DFT results

Calculations on Ti4Co2Al3Ga3 (I4/mmm) with PET-OMat-S (machine-learned potential) yield a volume of 15 Å³ per atom.

With rev-vdW-DF2, we obtain for Ti2Ge (P4/nmm, #129) a volume of 16 Å³ per atom.

Calculations on Ti6IrBi (Pm-3, #200) (+1% biaxial strain in the (001) plane) with PET-OMat-S (machine-learned potential) yield a volume of 17 Å³ per atom.

With PET-OMat-S (machine-learned potential), we obtain for VRh (P2/m, #10) (+1% biaxial strain in the (001) plane) a volume of 14 Å³ per atom. Experiment gives unstrained VRh (P4/mmm) a volume of 13.58 Å³/atom (diffraction).

Calculations on Y2Pd2PBiO2 (P4mm, #99) with DFT-HSE06 yield a volume of 19 Å³ per atom.

With HISS, we obtain for Sn3As2S6 (P-3, #147) a volume of 26 Å³ per atom.

Calculations on Ca2CuBi (Immm, #71) with DFT-r2SCAN yield a volume of 27 Å³ per atom.

Calculations on MnTiF6 (R-3, #148) with PET-OMat-S (machine-learned potential) yield a volume of 16 Å³ per atom.

Calculations on TaW3 (Cmcm, #63) with EAM (force field) yield a volume of 16 Å³ per atom.

With AM05, we obtain for LiNbO3 (P4mm, #99) a volume of 13 Å³ per atom. As measured, LiNbO3 (R3c) has a volume of 10.62 Å³/atom (293 K, diffraction).

Calculations on cubic BaZrO3 (Pm-3m) with PET-MAD-S 1.6 (machine-learned potential) yield a volume of 15 Å³ per atom. In experiments on it, the volume is 14.73 Å³/atom (diffraction).

With DFT-HSE06, we obtain for MgZr3 (P63/mmc, #194) a volume of 23 Å³ per atom.

Calculations on CaGa4P4S (R3m, #160) with DFT-PBEsol yield a volume of 22 Å³ per atom.

With DFT-PBEsol, we obtain for AlGaSe3 (Cc, #9) a volume of 27 Å³ per atom.

Calculations on Pd3Pt2AuIn6 (Immm, #71) with PET-OMat-S (machine-learned potential) yield a volume of 19 Å³ per atom.

Calculations on Pb4SnS4Se (R-3m, #166) (+1% biaxial strain in the (0001) plane) with HISS yield a volume of 27 Å³ per atom.